First-principles data

We ran HSE06 hybrid DFT on Ag4HgGe2S7 (Cc) and found that its calculated direct band gap is 1.68 eV and its calculated E_gap with SO coupling is 1.62 eV.

We ran HSE06 hybrid DFT on CsBe4(BO3)3 (Pnma) and found that its calculated direct band gap is 7.25 eV and its calculated E_gap with SO coupling is 7.23 eV.

When LiAlS2 (lithium aluminum sulfide) (Pna2_1) is calculated with HSE06 hybrid DFT, the calculated direct band gap is 5.43 eV.

We ran HSE06 hybrid DFT on ZnS2O6F2 (R-3) and found that its calculated direct band gap is 8.06 eV.

When Na2CO3 (P6_3/mmc) is calculated with HSE06 hybrid DFT, the calculated direct band gap is 5.22 eV.

When Na3B5O8S (P2_1/c) is calculated with HSE06 hybrid DFT, the calculated direct band gap is 5.28 eV.

We ran HSE06 hybrid DFT on Cs4Ca3F10 (cesium calcium fluoride) (I4/mmm) and found that its calculated direct band gap is 8.51 eV.

We ran HSE06 hybrid DFT on cubic SnTe and found that its calculated direct band gap is 0.20 eV and its calculated E_gap with SO coupling is 0.00 eV. As measured, SnTe (Fm-3m) has a band gap of 0.18 eV (rock salt) and a band gap of 0.3 eV (rock-salt, 0 K, direct).

When CsDyHgTe3 (cesium dysprosium mercury telluride) (Cmcm) is calculated with HSE06 hybrid DFT (remark: 4f levels left out), the calculated direct band gap is 1.71 eV and the calculated E_gap with SO coupling is 1.48 eV.

When In2SnS (indium tin sulfide) (I-42d) is calculated with HSE06+D3, the calculated direct band gap is 0.45 eV, the calculated E_gap with SO coupling is 0.36 eV, the ρ_calc is 5.33 g/cm3 and the E_hull (compound itself excluded from the hull) is 118 meV/atom.

We ran HSE06 hybrid DFT on Cu2HgGeSe3S (Cm) and found that its calculated direct band gap is 0.65 eV.

We ran HSE06 hybrid DFT on La2GaN3 (C2/c) and found that its calculated direct band gap is 2.79 eV and its calculated E_gap with SO coupling is 2.63 eV.

When AgZn2InO4 (silver zinc indium oxide) (I-42m) is calculated with HSE06 hybrid DFT, the calculated direct band gap is 1.17 eV and the calculated E_gap with SO coupling is 1.12 eV.

When CsTbS2 (cesium terbium sulfide) (P6_3/mmc) is calculated with r²SCAN+rVV10 (remark: 4f levels left out), the calculated direct band gap is 3.05 eV.

We ran HSE06 hybrid DFT on LuCuTe2 (lutetium copper telluride) (P3m1) and found that its calculated direct band gap is 2.14 eV and its calculated E_gap with SO coupling is 0.96 eV.

We ran HSE06 hybrid DFT on Zn6VO4(PO4)3 (P1) and found that its calculated direct band gap is 5.21 eV.